Benchmark for LuFe6Ge6 (P6/mmm)

Lattice constant a
- lab: 5.097 Å (powder X-ray diffraction)
- calculated, PBE: 5.076 Å

Lattice constant c
- lab: 8.083 Å (powder X-ray diffraction)
- calculated, PBE: 8.113 Å